crystal  space group  case  theory  remark  highest-frequency Γ mode without LO–TO splitting [cm-1]  experiment
tetragonal Ni2RhTa  P4/mmm, tetragonal  -  PBEsol  without LO-TO splitting  257  -
rhombohedral Y4Ca2SO7  R3m, rhombohedral  in the unit cell of Ca2In4SO7  PBEsol  without LO-TO splitting  583  -
monoclinic ordered Sr0.5Ca0.5N2  C2, monoclinic  uniaxially strained by +1% along [010]  HSE06  without LO-TO splitting  1664  -
orthorhombic Zn6SeSTe4  I222, orthorhombic  -  HSE06  without LO-TO splitting  262  -
BFCl2  Cmcm  at 3 GPa  optB88-vdW  without LO-TO splitting  1186  -
Ba2Cu3S5  Cmmm  +2% biaxial strain in the (001) plane  PBEsol  without LO-TO splitting  340  -
tetragonal Li5LaF8  I-4m2, tetragonal  -  PET-MAD-S 1.6 (machine-learned potential)  without LO-TO splitting  546  -
monoclinic MoZnO4  P2/c, monoclinic  -4.5% equibiaxial strain in (100)  r²SCAN  without LO-TO splitting  888  unstrained MoZnO4 (P2/c): highest zone-centre phonon 878 cm⁻¹ (powder, FT-Raman)
Sr2FeAuP2  P-6m2  -  HSE06  not the ground state; doubtful: the run may have ended in a false, metastable or unconverged electronic or spin state; without LO-TO splitting  280  -
rhombohedral ZnYPO  R-3m, rhombohedral  strained +2.25% in shear between [1-100] and [11-20]  HISS  without LO-TO splitting  489  -
trigonal BiSrCsBr6  P312, trigonal  +0.8% equibiaxial strain in (11-20)  r²SCAN  without LO-TO splitting  159  -
tetragonal Ag2BaP2  I4/mmm, tetragonal  in the unit cell of BaCu2P2  PET-OMAD-S (machine-learned potential)  without LO-TO splitting  258  -
tetragonal PdNiZr4  I422, tetragonal  -  EAM (force field)  without LO-TO splitting  253  -
cubic GaAuTi  F-43m, cubic  -  PBEsol  without LO-TO splitting  231  -
tetragonal AlBaSr2  P4mm, tetragonal  -  r²SCAN  without LO-TO splitting  174  -
trigonal Al2InN3  P3m1, trigonal  uniaxially strained by -1% along [0001]  PBEsol  without LO-TO splitting  789  -